With r2SCAN, we obtain for La6RhAl2 (space group No. 189) a mean Bader effective charge QB of La of 0.80 e, a mean Bader effective charge QB of Rh of -1.85 e and a mean Bader effective charge QB of Al of -1.46 e.
Calculations on Tl3LaTe2O9 (space group No. 194) with r2SCAN yield a ΔE_hull of 17 meV per atom, an E_coh per atom of 4.20 eV atom⁻¹, a mass per unit volume of 7.71 g/cm3 and a heat of formation with spin-orbit effects included of -1.464 eV atom⁻¹.
Calculations on Rb3ZnH5 (space group I4/mcm) with HSE06 yield a calculated energy band gap of 4.32 eV.
Calculations on SrZnGe3 (space group No. 107) with r2SCAN yield a Sr 4d PDOS at EF (states/eV/Sr atom) of 0.17, a Zn 3d PDOS at EF (states/eV/Zn atom) of 0.015, a Ge 4s PDOS at EF (states/eV/Ge atom) of 0.057 and a Ge 4p PDOS at EF (states/eV/Ge atom) of 0.34.
With r2SCAN, we obtain for D019 NbCo3 a Nb 4d PDOS at EF (states/eV/Nb atom) of 0.38 and a Co 3d PDOS at EF (states/eV/Co atom) of 0.59.
Calculations on Zr6ON (space group No. 163) with r2SCAN yield a lightness (L*) of 77, a CIELAB red-green coordinate a* of 0.00, a b* value of 1 and a CIELAB chroma of 1.
With r2SCAN, we obtain for SrSnSe2F (space group P4/nmm) an ωp of 3.79 eV, a vF,rms of 9.66 ×10⁵ m/s, an electrical resistivity times electron MFP of 33.1 ×10⁻¹⁶ Ω m², a minimum plasma frequency of 0.08 eV, an ωp,max of 4.65 eV and a ρλ along the most favorable axis of 22.0 ×10⁻¹⁶ Ω m².
Calculations on Y5Pt2In (space group No. 140) with r2SCAN yield an electron population outside the atomic regions per formula unit of 0.08.
In experiments on YTe (Fm-3m), the bulk modulus is 67 GPa (powder, high-pressure energy-dispersive XRD). With r²SCAN+rVV10, we obtain for NaCl-type yttrium monotelluride a compression modulus of 69 GPa.
Calculations on Sr2Pt7O18 (space group P-1) with r2SCAN yield a product of resistivity and electron mean free path along the least favourable axis of 651 ×10⁻¹⁶ Ω m² and a spin polarization P of the electric current of -97 %.
With r²SCAN+rVV10, we obtain for Nd3AgSiSe7 (space group No. 173) a mean Bader basin volume V_Bader of Ag of 19.0 Å3, a mean Bader basin volume V_Bader of Nd of 19.7 Å3, a mean Bader basin volume V_Bader of Si of 7.8 Å3 and a mean Bader basin volume V_Bader of Se of 30.1 Å3.
With r2SCAN, we obtain for Mn2WSi (space group No. 225) a volume of 11.9 A^3/atom.
Calculations on LaRuCu (space group No. 74) with r2SCAN yield a σ_abs/V for a small spherical nanoparticle in water at λ = 400–700 nm of 12 μm²/μm³ and a σ_abs/V for a small spherical nanoparticle in water at λ = 700–1350 nm of 3.5 μm²/μm³.
With r²SCAN+U, we obtain for SnVF5 (space group Immm) a pressure derivative of the band gap of -5.0 meV/GPa, a calculated volume deformation potential of the band gap aV of 0.36 eV, a calculated V(∂Eg^dir/∂V) of 0.06 eV, a d ln M/d ln V of 0.05 and an inverse volume compressibility of 71.7 GPa.
With r2SCAN, we obtain for Sm2Ti2O5S2 (space group No. 139) a G of 65.7 GPa, a Young's modulus of elasticity of 171 GPa, a Poisson ratio of 0.30, a mass per unit volume of 5.33 g/cm3, an inverse volume compressibility of 138 GPa and an elastic anisotropy (universal index) of 0.73.
With r2SCAN, we obtain for LaYAu2Si2 (space group No. 164) a Si-site Vzz of -1.18 ×10²¹ V/m² and an EFG asymmetry parameter η at the Si site of 0.00.
Calculations on Bi2GaS4Cl (space group No. 12) with r²SCAN+rVV10 yield an electron effective mass of 0.34 m₀.
Calculations on cubic double perovskite Ba2CaOsO6 with r2SCAN yield a total magnetic moment per atom of 0.20 μ_B/atom.
Calculations on manganese disulfide (space group No. 58) with r2SCAN yield a Mn 3d PDOS at EF (states/eV/Mn atom) of 0.19 and a S 3p PDOS at EF (states/eV/S atom) of 0.25.
Calculations on KHg5Br11 (space group No. 12) with r²SCAN+rVV10 yield a K-site Vzz of -1.28 ×10²¹ V/m², an EFG asymmetry parameter η at the K site of 0.52, an absolute value of eQV_zz/h at the potassium nucleus of 1.86 MHz and a frequency of the uppermost K NQR line of 0.971 MHz.
With r²SCAN+rVV10, we obtain for Hg3UTe2Cl6 (space group No. 14) a compression modulus of 20 GPa.
With r²SCAN+rVV10 shifted to the HSE06 gap, we obtain for K3HoBi2Se6 (space group No. 12) (remark: 4f levels left out) a calculated onset energy in excess of the band gap Eg of 0.46 eV, a direct absorption onset at α = 10 μm⁻¹ of 3.01 eV, a direct absorption coefficient at 589 nm of 0.00 per μm and an ideal solar cell efficiency for a 0.5 μm thick absorber with direct absorption only of 5.0 %.
With r2SCAN, we obtain for Ba3LaAl8 (space group No. 160) a mean Bader effective charge QB of Ba of 0.95 e, a mean Bader effective charge QB of La of 1.18 e and a mean Bader effective charge QB of Al of -0.50 e.
With r2SCAN, we obtain for Ca2MgPt4Zn3 (space group No. 115) an ε2^inter(0.5 eV) of 47, an ε2^inter(0.75 eV) of 45, an ε2^inter(1 eV) of 46, an ε2^inter(1.25 eV) of 33, an ε2^inter(1.5 eV) of 25 and an ε2^inter(2 eV) of 18.
With r2SCAN, we obtain for ZnTaNbO6 (space group P21212) a compression modulus of 163 GPa.
Calculations on Sc2GaVO6 (space group No. 146) with r²SCAN+U yield a maximum spin moment within an atomic sphere of 1.51 μ_B.
With r²SCAN+U, we obtain for TlBa2Cu2CmO7 (space group No. 25) a volume of 14.7 A^3/atom.
With r²SCAN + SOC, we obtain for Li10Zn4O9 (space group No. 137) a r2SCAN+SOC band gap of 2.96 eV.
Calculations on SrCaTc2O8 (space group No. 82) with r²SCAN shifted to the HSE06 gap yield an index of refraction at 589 nm for light polarized perpendicular to the c-axis of 2.32 and a n (E ∥ c, λ = 589 nm) of 2.35.
With r²SCAN+rVV10, we obtain for Cs2SiP2 (space group No. 72) a stiffness matrix element C11 of 31.1 GPa, a stiffness matrix element C12 of 13.5 GPa, a stiffness matrix element C13 of 10.4 GPa, a stiffness matrix element C22 of 41.1 GPa, a stiffness matrix element C23 of 6.5 GPa and a stiffness matrix element C33 of 90.5 GPa.
With r2SCAN, we obtain for Sc3CSe2 (space group Immm) a Fermi-level density of states of 0.34 per eV per atom.
Calculations on Ba4PaIr3O12 (space group No. 166) with HSE06 yield a calculated energy band gap of 1.69 eV.